compound  symmetry  case  method  remark  result  observed
Ti5Al3  Cmmm  -  DFT (PBEsol)  -  θ_D^el 529.0 K  -
ordered Ga0.875Al0.125S  P3m1  -  HSE06+D3(BJ)  -  average volume per atom 20.8 A^3/atom  -
Fe4As3PSe4  P-1  P-1 order with 40% unlike pairs  MACE-MPA-0 (machine-learned potential)  -  ΔE relative to the P1 ordered structure (50% unlike pairs) -0.784 meV atom⁻¹  -
Al3In2P2Sb3  Cm  -  HSE06 hybrid DFT  -  calculated smallest valence-to-conduction band gap at the same k-point 1.493 eV  -
rock salt MoC  -  -  MACE-MPA-0 (machine-learned potential)  -  θ_D^el 594.5 K  MoC (phase not stated): Debye temperature 620 K
CuVF6  R-3  -  B3PW91  -  calculated smallest valence-to-conduction band gap at the same k-point 1.332 eV  -
Ba3ScCo2O9  P-3m1  -  DFT (PBEsol)  doubtful  average volume per atom 12.2 A^3/atom  -
Sc4Pt2PdNi  R-3m  -  r2SCAN meta-GGA  -  average volume per atom 17.3 A^3/atom  -
γ-PbGe4O9  -  ε_[100] = +1.2%, uniaxial  DFT (PBEsol)  -  average volume per atom 12.8 A^3/atom  unstrained PbGe4O9 (C2): volume 12.59 Å³/atom (diffraction)
WTiIr2O8  Cmm2  +0.5% biaxial strain in the (100) plane  DFT-LDA  -  E_strain 1.026 meV atom⁻¹; half-trace of the in-plane stress tensor (compression negative) 3.088 GPa  -
YPdAl5  P4/mmm  -  PET-OMat-S (machine-learned potential)  -  C44 55.35 GPa; polycrystalline Poisson's ratio ν (Hill average) 0.235; v_L (polycrystal) 6.143 km/s; transverse sound velocity v_t of the polycrystalline aggregate 3.614 km/s; θ_D^el 451.1 K  -
SrPtF6  Fm-3m  (001) biaxial strain, ε = +4.5%  DFT-LDA  doubtful  orientationally averaged effective hole mass (harmonic average) 7.569 m0  -